Computed values

When ilmenite-type lithium tantalate (No. 148) is calculated with DFT (PBE), the cell volume per atom is 12 A^3/atom. Experiment gives LiTaO3 (R3c) a volume of 10.57 Å³/atom (293 K, diffraction). We ran DFT (PBE) on orthorhombic Mg₂ZnO₃ (No. 71) and found that its cell volume per atom is 10 A^3/atom. We ran DFT (PBE) on orthorhombic indium(III) phosphide (No. 36) and found that its cell volume per atom is 26 A^3/atom. In the lab, InP (F-43m) shows a volume of 25.41 Å³/atom (diffraction). When monoclinic SnSi₂O₆ (No. 5) is calculated with SevenNet-0 (machine-learned potential), the cell volume per atom is 15 A^3/atom. When trigonal ZrTiVN₃ (No. 156) is calculated with r2SCAN meta-GGA, the cell volume per atom is 10 A^3/atom. When polar orthorhombic zirconium oxide is calculated with DFT (PBEsol), the cell volume per atom is 11 A^3/atom. Experimentally, it has a volume of 11.28 Å³/atom (diffraction). We ran DFT (PBE) on rhombohedral ordered MgTe₀.₂₅Se₀.₇₅ (No. 160) and found that its cell volume per atom is 29 A^3/atom. When In2Ga3AlAs5P (Cm) is calculated with DFT (PBEsol), the cell volume per atom is 24 A^3/atom. We ran rev-vdW-DF2 on monoclinic ordered Sn₀.₅Ge₀.₅Sb₂Te₄ (No. 12) and found that its cell volume per atom is 32 A^3/atom. We ran DFT (PBE) on CoPt2Ni3 (C2/m) and found that its cell volume per atom is 13 A^3/atom. When tetragonal ordered HgTe₀.₅Se₀.₅ (No. 115) is calculated with DFT (PBEsol), the cell volume per atom is 32 A^3/atom. We ran DFT-LDA on trigonal Au₂Cu (No. 164) and found that its cell volume per atom is 15 A^3/atom. When monoclinic Be₂MgZn₂O₅ (No. 8) is calculated with DFT (PBEsol), the cell volume per atom is 10 A^3/atom. When cubic boron nitride (No. 216) is calculated with PBE+D3(BJ), the cell volume per atom is 6 A^3/atom. Experimentally, it has a volume of 5.91 Å³/atom (diffraction). We ran r2SCAN meta-GGA on rock salt silver(I) chloride and found that its cell volume per atom is 21 A^3/atom. As measured, it has a volume of 21.33 Å³/atom (diffraction). When rhombohedral ordered Mg₀.₅Zn₀.₅Sn₀.₅Ge₀.₅O₃ (No. 146) is calculated with rigid-ion Morse (force field), the cell volume per atom is 11 A^3/atom.